Simulation summary

## Nb (niobium), pressure: 8 GPa
PW91 results
DOS within ~0.2 eV of E_F: 1.486 states/eV per atom
⟨v_F⟩: 5.719 10⁵ m/s

## rhombohedral bismuth selenide, -2% biaxial strain parallel to (0001)
PBE+D3(BJ) results
volume: 27.7 Å³ per atom
experiment: unstrained Bi2Se3 (R-3m): volume 28.38 Å³/atom (diffraction)

## PtNi3Si4 in R3, pressure: 3 GPa
LDA results
length of lattice vector a: 6.442 Å
length of lattice vector c: 7.790 Å
density: 8.604 g cm⁻³
average distance from each atom to its closest neighbor: 2.336 Å
shortest center-to-vertex distance in the Ni coordination polyhedron: 2.313 Å
longest Ni–X distance (X = first-shell neighbor): 2.888 Å

## Sr2LaVO6 in I4/m
r²SCAN results
magnetic moment: 0.00 μ_B/atom

## mullite-type Bi2Ga2Al2O9
PBE results
theoretical lowest direct band-gap energy E_dir: 2.713 eV

## MoVS3Se in P3m1, -1.2% biaxial strain parallel to (0001)
LDA results
DOS within ~0.2 eV of E_F: 0.525 states/eV per atom
largest local spin magnetic moment μ_spin: 0.000 μB

## Mo2SSe2Te in P2_1/m
PET-OMAD-S+D3(BJ) (machine-learned potential) results
volume: 19.3 Å³ per atom

## MgCd3Te4 in Cm, -1.2% biaxial strain in the (010) plane
PET-OMat-S (machine-learned potential) results
volume: 35.4 Å³ per atom

## LaPb2TaO6 in Pmm2
r²SCAN results
average electron effective mass: 0.41 m₀

## CdSnF6 in R-3, +3% biaxial strain parallel to (0001)
PBEsol+D3(BJ) results
theoretical band-gap energy: 3.72 eV

## Sr2CuTeO6 (strontium copper tellurate) in Fm-3m
MACE-MPA-0 (machine-learned potential) results
lowest zone-center optical phonon frequency (negative if imaginary): -133.3 1/cm

## Na6MnP4 in P6_3mc
PBE results
magnetic moment: 0.09 μ_B/atom

## CsLiAu2Cl6 in I-4m2, pressure: 1.5 GPa
r²SCAN results
volume: 27.2 Å³ per atom

## Pr2Cr3CoGe4 in P-4m2
PBE results
volume: 18.3 Å³ per atom

## Ti2SeS in Imm2, -1.5% biaxial strain parallel to (100)
PBE results
⟨v_F⟩: 2.340 10⁵ m/s
energy relative to the unstrained structure: 6.140 meV per atom
direction-averaged in-plane stress σ_ip (positive for tension): -4.120 GPa

## LiAlI4 (lithium tetraiodoaluminate) in P-4m2
PBE+D3(BJ) results
formation energy per atom: -0.89 eV atom⁻¹